Calculated properties

Q: What does r2SCAN give for orthorhombic BaHo2ZnO5 [Pnma, #62] (on the r2SCAN+D4 structure)?
A: The high-frequency dielectric constant ε_∞ is 4.21.

Task: estimate the vdW-DF3-opt2 result for rutile NiF2 [P42/mnm, #136].
Answer: sound velocity, longitudinal 5.91 km/s, transverse sound velocity 2.75 km/s and characteristic Debye temperature Θ 400 K
When it is measured, the longitudinal speed of sound is 6.147 km/s (rutile, 300 K, isotropic Hill average from single-crystal elastic constants, ultrasonic pulse), the transverse speed of sound is 3.088 km/s (rutile, 300 K, isotropic Hill average from single-crystal elastic constants, ultrasonic pulse) and the Debye temperature is 461.9 K (rutile, 300 K, from elastic constants, from Hill average sound velocities at room temperature, ultrasonic pulse).

Q: What does r2SCANh give for anosovite-type Ta3N5 (remark: the highest polar mode's)?
A: The zone-centre transverse optical phonon frequency is 867 1/cm.

Task: estimate the PBE0 result for triclinic Tl4Nb2S11 [P-1, #2].
Answer: atomic volume 28.0 Å^3/atom
In experiments on it, the volume is 25.44 Å³/atom (diffraction).

Task: estimate the vdW-DF-cx result for cubic BaSnO3.
Answer: formation energy per atom -2.37 eV atom⁻¹

Task: estimate the mBJ result for rhombohedral TlBiTe2 [R-3m, #166] (on the r2SCAN+rVV10 structure).
Answer: computed energy gap 0.64 eV

Task: estimate the r2SCANh result for SiS2-type BeBr2.
Answer: formation energy per atom -1.19 eV atom⁻¹
As measured, it has a formation enthalpy of -84.5 kcal/mol (298 K).

Q: What does optB86b-vdW give for monoclinic CaSnSiO5 [C2/c, #15]?
A: The a is 6.695 Å, the unit-cell parameter b is 8.955 Å, the lattice parameter c is 7.165 Å and the lattice parameter β is 113.30 degrees.
Measurements on it find a = 6.668 Å (X-ray diffraction, on the paper's own axes).

Task: estimate the BLYP result for hexagonal La2O2S [P-3m1, #164].
Answer: atomic volume 20.8 Å^3/atom
Experimentally, it has a volume of 19.70 Å³/atom (diffraction).

Task: estimate the PBE+D3 result for C15 GdIr2.
Answer: μ_spin(Gd) 6.98 μ_B

Task: estimate the rVV10 result for orthorhombic GdPd [Cmcm, #63].
Answer: formation energy per atom -0.88 eV atom⁻¹
As measured, GdPd (Cmcm) has a formation enthalpy of -165 kJ/mol (by direct synthesis calorimetry).

Task: estimate the optB88-vdW result for spinel ZnCr2O4.
Answer: μ_spin(Cr) 2.34 μ_B

Task: estimate the HSE06+D3, Reuss's bound, as under hydrostatic pressure result for α-BeH2.
Answer: incompressibility 30 GPa

Q: What does SCAN give for tetragonal CuAs2O4 [P42/mbc, #135]?
A: The modulus of elasticity in shear (isotropic) is 17.3 GPa, the polycrystalline Young's modulus E is 45.3 GPa, the effective isotropic Poisson ratio is 0.306, the c11 is 39.4 GPa, the c12 is 31.3 GPa and the c13 is 20.8 GPa.

Task: estimate the vdW-DF-cx result for layered LiCoO2 [R-3m].
Answer: incompressibility 156 GPa
As measured, it has a bulk modulus of 149 GPa.

Task: estimate the LC-ωPBE result for monoclinic Li2SO4·H2O [P21, #4] (on the r2SCAN structure).
Answer: computed minimum direct band gap 13.45 eV

Q: What does r2SCAN+D4 give for Cr [Im-3m]?
A: The atomic volume is 12.8 Å^3/atom.
Experimentally, it has a volume of 11.99 Å³/atom (diffraction).

Q: What does AM05 give for Ni3Ti-type TiPd3?
A: The a is 5.463 Å and the lattice parameter c is 8.923 Å.
When it is measured, a = 5.48, c = 8.96 Å (D0_24).

Task: estimate the vdW-DF3-opt2 result for CeOs4P12 [Im-3].
Answer: incompressibility 179 GPa
Experimentally, it has a bulk modulus of 150 GPa (filled skutterudite, LaFe4P12 type, x-ray diffraction).

Task: estimate the r2SCAN+U, harmonic result for TbMnO3 [Pnma] (remark: without LO-TO splitting).
Answer: highest Γ-point phonon frequency 625 1/cm
As measured, it has a highest zone-centre phonon of 612.2 cm⁻¹ (powder, polarized micro-Raman at room temperature).

Q: What does r2SCANh give for cubic RuSe2 [Pa-3, #205]?
A: The atomic volume is 17.6 Å^3/atom.
When RuSe2 (Pa-3) is measured, the volume is 17.41 Å³/atom (diffraction).

Q: What does r2SCAN give for skutterudite CeRu4P12 (remark: in its own antiferromagnetic order)?
A: The magnetic moment is 0.00 μB per atom.

Task: estimate the r2SCAN result for Cr2O3 [R-3c].
Answer: cohesive energy (E_c) 5.52 eV atom⁻¹
When it is measured, the cohesive energy is 5.54 eV per atom (heats of formation).

Task: estimate the PBE result for wolframite-type MgWO4.
Answer: c33 267 GPa, c44 65.2 GPa and c66 32.6 GPa

Task: estimate the optB86b-vdW result for kesterite-type Cu2ZnSnS4.
Answer: a 5.429 Å and lattice parameter c 10.856 Å
As measured, it has a = 5.427, c = 10.854 Å (kesterite).

Q: What does HSE06 give for crednerite CuMnO2?
A: The atomic volume is 11.6 Å^3/atom.
When it is measured, the volume is 11.38 Å³/atom (diffraction).

Q: What does optB88-vdW give for Cs [Im-3m]?
A: The atomic volume is 102.8 Å^3/atom.
When Cs (Im-3m) is measured, the volume is 111.66 Å³/atom (78 K, diffraction).

Task: estimate the CAM-B3LYP result for PrScO3 [Pnma] (on the r2SCAN structure) (remark: 4f levels left out).
Answer: computed energy gap 9.30 eV
Measurements on it find a band gap of 4.74 eV.

Task: estimate the r2SCAN+rVV10 result for α-Sr3(PO4)2.
Answer: incompressibility 103 GPa
Measurements on it find a bulk modulus of 89.5 GPa (powder, room-temperature synchrotron XRD in multianvil press to 20 GPa).

Q: What does B3LYP give for tetragonal scheelite BiVO4?
A: The a is 5.160 Å and the lattice parameter c is 11.781 Å.
When BiVO4 (I41/a) is measured, a = 5.147, c = 11.722 Å (tetragonal scheelite type).

Task: estimate the r2SCAN result for orthorhombic TlTiO(PO4) [Pna21, #33].
Answer: static dielectric constant κ 24.7

Q: What does RPBE give for nichromite (NiCr2O4)?
A: The atomic volume is 10.7 Å^3/atom.
As measured, it has a volume of 10.24 Å³/atom (302 K, diffraction).